## rutile SnO2
PBEsol+SOC results
calculated VBM–CBM gap: 0.91 eV
experimental value: band gap = 3.8 eV (rutile, powder, UV-vis-NIR diffuse reflectance)